When rhombohedral ordered Ge0.625Sn0.375 in R3m, no. 160 is calculated with AM05, the mean atomic volume is 28 Å³/atom.
When rhombohedral B2Al5As4Sb3 in R3m, no. 160 is calculated with MACE-MPA-0 (machine-learned potential), the mean atomic volume is 23 Å³/atom.
When scheelite-type YVO4 in I41/a, no. 88 is calculated with hybrid DFT (HSE06), the mean atomic volume is 12 Å³/atom. Experiment gives YVO4 (I41/amd) a volume of 13.28 Å³/atom (diffraction).
When orthorhombic TiPb in Cmcm, no. 63 is calculated with PET-MAD-S 1.6 (machine-learned potential), the mean atomic volume is 22 Å³/atom.
When orthorhombic GaBiS4 in Cmmm, no. 65 is calculated with DFT-LDA, the mean atomic volume is 22 Å³/atom.
We ran PBEsol+D3(BJ) on trigonal ordered Mg0.5Cd0.5S0.5Te0.5 in P3m1, no. 156 and found that its mean atomic volume is 27 Å³/atom.
When orthorhombic OsPt5 in Cmmm, no. 65 is calculated with r²SCAN+rVV10, the mean atomic volume is 15 Å³/atom.
When tetragonal SiPtO4 in I41md, no. 109 is calculated with DFT (PBEsol), the mean atomic volume is 9 Å³/atom.
We ran DFT (r2SCAN) on orthorhombic SiC in Imm2, no. 44 (under 8 GPa pressure) and found that its mean atomic volume is 11 Å³/atom. Measurements on SiC (R3m) at ambient pressure find a volume of 10.35 Å³/atom (diffraction).
When tetragonal Rh2MnAl in P4/mmm, no. 123 is calculated with MACE-MPA-0 (machine-learned potential), the mean atomic volume is 14 Å³/atom.
When B2 VRu (ε_biax = -1.5% in the (110) plane) is calculated with DFT (r2SCAN), the mean atomic volume is 13 Å³/atom. Experimentally, unstrained VRu (Pm-3m) has a volume of 13.50 Å³/atom (diffraction).
When trigonal CoIr5Ni3 in P31m, no. 157 is calculated with DFT (r2SCAN), the mean atomic volume is 13 Å³/atom.
When tetragonal ErFe2Si2 in I4/mmm, no. 139 (ε_biax = +1% in the (001) plane) is calculated with SevenNet-l3i5 (machine-learned potential), the mean atomic volume is 15 Å³/atom.
We ran mBEEF on A15 Mo3Ir (+2% [111] uniaxial strain) and found that its mean atomic volume is 15 Å³/atom.
When tetragonal LuRu2B2 in I4/mmm, no. 139 is calculated with DFT (r2SCAN), the mean atomic volume is 14 Å³/atom.
When GeSi3 in P-4m2 (at 1.5 GPa) is calculated with DFT-LDA, the mean atomic volume is 20 Å³/atom.